GaB2As3 (P63mc) (+1% biaxial strain in the (0001) plane) was studied in r²SCAN, where its lattice constant a equals 3.600 Å, its lattice constant c equals 17.98 Å, its mass per unit volume equals 5.204 g/cm³, its avg. NN distance r_NN equals 2.145 Å, its shortest As–neighbor distance in the first coordination shell equals 2.080 Å and its d_max from As to its first coordination shell equals 2.433 Å. monoclinic ScHf2VC4 (P2/m, monoclinic) was studied in r²SCAN, where its lattice constant a equals 5.491 Å, its lattice constant b equals 3.201 Å, its lattice constant c equals 5.548 Å, its mass per unit volume equals 9.028 g/cm³, its avg. NN distance r_NN equals 2.219 Å and its lattice angle β of the conventional cell equals 109.2 deg. Sc4AsSb2Bi (P2/m) was studied in GGA-PBEsol, where its lattice constant a equals 7.015 Å, its lattice constant b equals 4.045 Å, its lattice constant c equals 7.060 Å, its mass per unit volume equals 6.211 g/cm³, its avg. NN distance r_NN equals 2.825 Å and its lattice angle β of the conventional cell equals 109.3 deg. Pu3Al (P4mm) (+2.4% biaxial strain in the (001) plane) was studied in GGA-PBEsol, where its lattice constant a equals 4.671 Å, its lattice constant c equals 3.600 Å, its mass per unit volume equals 16.05 g/cm³, its avg. NN distance r_NN equals 2.654 Å, its shortest Al–neighbor distance in the first coordination shell equals 2.917 Å and its d_max from Al to its first coordination shell equals 3.373 Å. Experiment gives unstrained Pu3Al (SrPb3 type, P4/mmm) a density of 13.45 g/cm³ (X-ray diffraction). orthorhombic Zr3MoRu2Si3 (Amm2, orthorhombic) (-0.5% [001] uniaxial strain) was studied in r²SCAN, where its lattice constant a equals 3.508 Å, its lattice constant b equals 11.89 Å, its lattice constant c equals 6.932 Å, its mass per unit volume equals 7.535 g/cm³, its avg. NN distance r_NN equals 2.581 Å and its shortest Si–neighbor distance in the first coordination shell equals 2.439 Å. Within r²SCAN, Li4CrFe3O8 (P2/m) is found to have a lattice constant a of 5.085 Å, a lattice constant b of 5.871 Å, a lattice constant c of 5.099 Å, a mass per unit volume of 4.340 g/cm³, an avg. NN distance r_NN of 2.043 Å and a lattice angle β of the conventional cell of 109.4 deg. trigonal Li3AgLu4Se8 (P-3m1, trigonal) was studied in GGA-PBEsol, where its lattice constant a equals 7.814 Å, its lattice constant c equals 6.575 Å, its mass per unit volume equals 6.975 g/cm³ and its avg. NN distance r_NN equals 2.783 Å. Within HSE, tetragonal Ba4Hf3O10 (I4/mmm, tetragonal) is found to have a lattice constant a of 4.156 Å, a lattice constant c of 30.04 Å, a mass per unit volume of 7.967 g/cm³, an avg. NN distance r_NN of 2.243 Å, a shortest O–neighbor distance in the first coordination shell of 2.063 Å and a d_max from O to its first coordination shell of 2.105 Å. orthorhombic MgTiCdGa (Pmmm, orthorhombic) (ε_biax = -1.5% in the (010) plane) was studied in r²SCAN, where its lattice constant a equals 3.920 Å, its lattice constant b equals 4.138 Å, its lattice constant c equals 4.288 Å, its mass per unit volume equals 6.072 g/cm³, its avg. NN distance r_NN equals 2.850 Å and its shortest Ti–neighbor distance in the first coordination shell equals 2.850 Å. Within GGA-PBEsol, MgCd5S6 (C222) is found to have a lattice constant a of 5.804 Å, a lattice constant b of 17.40 Å, a lattice constant c of 5.800 Å, a mass per unit volume of 4.417 g/cm³ and an avg. NN distance r_NN of 2.492 Å. tetragonal MgPd5Al4 (P4/mmm, tetragonal) was studied in r²SCAN, where its lattice constant a equals 3.058 Å, its lattice constant c equals 15.57 Å, its mass per unit volume equals 7.579 g/cm³, its avg. NN distance r_NN equals 2.634 Å, its shortest Mg–neighbor distance in the first coordination shell equals 2.798 Å and its d_max from Mg to its first coordination shell equals 3.207 Å. Within GGA-PBEsol, tetragonal beryllium oxide (P42/mnm, tetragonal) (ε_biax = -1% in the (001) plane) is found to have a lattice constant a of 4.568 Å, a lattice constant c of 2.705 Å, a mass per unit volume of 2.944 g/cm³, an avg. NN distance r_NN of 1.614 Å, a shortest Be–neighbor distance in the first coordination shell of 1.614 Å and a d_max from Be to its first coordination shell of 1.662 Å. Experiment gives unstrained BeO (beta, tetragonal, P42/mnm) a density of 2.69 g/cm³. Experiment gives unstrained BeO (β, P42/mnm) a = 4.75, c = 2.74 Å. Within r²SCAN, Sc8Fe3RuPd4 (I4/mmm) is found to have a lattice constant a of 6.429 Å, a lattice constant c of 12.80 Å, a mass per unit volume of 6.617 g/cm³, an avg. NN distance r_NN of 2.740 Å, a shortest Sc–neighbor distance in the first coordination shell of 2.703 Å and a d_max from Sc to its first coordination shell of 3.413 Å. Within r2SCAN+D3(BJ), monoclinic bismuth selenoiodide (P21/m, monoclinic) (ε_biax = +1% in the (100) plane) is found to have a lattice constant a of 6.708 Å, a lattice constant b of 4.268 Å, a lattice constant c of 7.602 Å, a mass per unit volume of 6.335 g/cm³, an avg. NN distance r_NN of 2.946 Å and a shortest I–neighbor distance in the first coordination shell of 3.243 Å. In experiments on unstrained BiSeI (Pnma), the density is 7.16 g/cm³ (298 K, X-ray). tetragonal Zr2RuPt3Si4 (P-4m2, tetragonal) was studied in r²SCAN, where its lattice constant a equals 3.915 Å, its lattice constant c equals 10.44 Å, its mass per unit volume equals 10.18 g/cm³, its avg. NN distance r_NN equals 2.497 Å, its shortest Zr–neighbor distance in the first coordination shell equals 2.911 Å and its d_max from Zr to its first coordination shell equals 3.132 Å. Within r²SCAN, Ba3ZnAs2O (P4/mmm) is found to have a lattice constant a of 4.669 Å, a lattice constant c of 10.69 Å, a mass per unit volume of 4.584 g/cm³, an avg. NN distance r_NN of 2.526 Å, a shortest As–neighbor distance in the first coordination shell of 2.276 Å and a d_max from As to its first coordination shell of 2.276 Å. tetragonal Mg2Sc2Pd3Pt9 (I4/mmm, tetragonal) was studied in r²SCAN, where its lattice constant a equals 5.582 Å, its lattice constant c equals 15.87 Å, its mass per unit volume equals 14.87 g/cm³ and its avg. NN distance r_NN equals 2.784 Å. Within r²SCAN, hexagonal Mg3PN3 (P63/mmc, hexagonal) (P = 3 GPa) is found to have a lattice constant a of 3.483 Å, a lattice constant c of 16.78 Å, a mass per unit volume of 2.748 g/cm³, an avg. NN distance r_NN of 1.852 Å, a shortest N–neighbor distance in the first coordination shell of 1.625 Å and a d_max from N to its first coordination shell of 2.035 Å. monoclinic C3H9ClGe (P21/m, monoclinic) (P = 4 GPa) was studied in HSE06+D3, where its lattice constant a equals 5.646 Å, its lattice constant b equals 7.127 Å, its lattice constant c equals 6.048 Å, its mass per unit volume equals 2.091 g/cm³, its avg. NN distance r_NN equals 1.225 Å and its average nearest-neighbor distance at the 3-coordinate Ge site equals 1.919 Å. Within r²SCAN, rhombohedral Zr2AuGa3 (R-3m, rhombohedral) (ε_biax = +1.2% in the (11-20) plane) is found to have a lattice constant a of 5.333 Å, a lattice constant c of 13.07 Å, a mass per unit volume of 9.204 g/cm³, an avg. NN distance r_NN of 2.790 Å, a shortest Zr–neighbor distance in the first coordination shell of 3.083 Å and a d_max from Zr to its first coordination shell of 3.301 Å. Within r²SCAN, Ba2AlGaSn2H2 (P3m1) is found to have a lattice constant a of 4.579 Å, a lattice constant c of 21.46 Å, a mass per unit volume of 5.207 g/cm³, an avg. NN distance r_NN of 2.214 Å, a shortest Sn–neighbor distance in the first coordination shell of 2.707 Å and a d_max from Sn to its first coordination shell of 2.727 Å. cubic CuIr7 (Fm-3m, cubic) was studied in r²SCAN, where its lattice constant a equals 7.648 Å, its mass per unit volume equals 20.92 g/cm³, its avg. NN distance r_NN equals 2.704 Å, its shortest Cu–neighbor distance in the first coordination shell equals 2.704 Å and its d_max from Cu to its first coordination shell equals 2.704 Å. Ba3In2Ge4 (C2/m) was studied in r²SCAN, where its lattice constant a equals 13.37 Å, its lattice constant b equals 4.454 Å, its lattice constant c equals 9.475 Å, its mass per unit volume equals 5.875 g/cm³, its avg. NN distance r_NN equals 2.908 Å and its lattice angle β of the conventional cell equals 110.9 deg. Within GGA-PBEsol, orthorhombic GdCoPbSi2 (Aem2, orthorhombic) is found to have a lattice constant a of 6.287 Å, a lattice constant b of 6.090 Å, a lattice constant c of 9.685 Å, a mass per unit volume of 8.591 g/cm³, an avg. NN distance r_NN of 2.406 Å and a shortest Gd–neighbor distance in the first coordination shell of 2.889 Å. Within HSE, monoclinic MgHgS2 (Cm, monoclinic) (ε_biax = +2% in the (001) plane) is found to have a lattice constant a of 13.87 Å, a lattice constant b of 4.197 Å, a lattice constant c of 6.907 Å, a mass per unit volume of 4.881 g/cm³, an avg. NN distance r_NN of 2.490 Å and a shortest Hg–neighbor distance in the first coordination shell of 2.572 Å. Within r²SCAN, tetragonal SrAg6As2 (P4/mmm, tetragonal) (P = 3 GPa) is found to have a lattice constant a of 4.188 Å, a lattice constant c of 9.930 Å, a mass per unit volume of 8.434 g/cm³, an avg. NN distance r_NN of 2.780 Å, a shortest As–neighbor distance in the first coordination shell of 2.661 Å and a d_max from As to its first coordination shell of 2.675 Å. orthorhombic PbCu2TiS4 (I222, orthorhombic) (P = 3 GPa) was studied in r²SCAN, where its lattice constant a equals 6.018 Å, its lattice constant b equals 6.857 Å, its lattice constant c equals 7.635 Å, its mass per unit volume equals 5.380 g/cm³, its avg. NN distance r_NN equals 2.315 Å and its average nearest-neighbor distance at the 8-coordinate Pb site equals 3.061 Å. Within GGA-PBEsol, orthorhombic Mn2Al3Ga3 (C222, orthorhombic) (ε_biax = +2.4% in the (001) plane) is found to have a lattice constant a of 5.400 Å, a lattice constant b of 8.102 Å, a lattice constant c of 5.202 Å, a mass per unit volume of 5.837 g/cm³, an avg. NN distance r_NN of 2.594 Å and a shortest Mn–neighbor distance in the first coordination shell of 2.586 Å. Pd2Si (P63/mmc) was studied in r²SCAN, where its lattice constant a equals 4.164 Å, its lattice constant c equals 5.654 Å, its mass per unit volume equals 9.424 g/cm³ and its avg. NN distance r_NN equals 2.532 Å. In the lab, Pd2Si (hexagonal, large cell, P-62m) shows a density of 9.46 g/cm³. monoclinic CuIrCl6 (C2/m, monoclinic) was studied in rev-vdW-DF2, where its lattice constant a equals 6.224 Å, its lattice constant b equals 9.977 Å, its lattice constant c equals 6.187 Å, its mass per unit volume equals 4.418 g/cm³, its avg. NN distance r_NN equals 2.297 Å and its lattice angle β of the conventional cell equals 113.6 deg. monoclinic Nb2NiAs (P21/m, monoclinic) was studied in r²SCAN, where its lattice constant a equals 5.117 Å, its lattice constant b equals 3.608 Å, its lattice constant c equals 7.083 Å, its mass per unit volume equals 8.627 g/cm³, its avg. NN distance r_NN equals 2.451 Å and its lattice angle β of the conventional cell equals 109.9 deg. Within r²SCAN, tetragonal Ba2YFe3O8 (P4/mmm, tetragonal) is found to have a lattice constant a of 3.911 Å, a lattice constant c of 11.92 Å, a mass per unit volume of 6.002 g/cm³ and an avg. NN distance r_NN of 2.092 Å. In experiments on it, a = 3.917, c = 11.825 Å (295 K, neutron powder diffraction).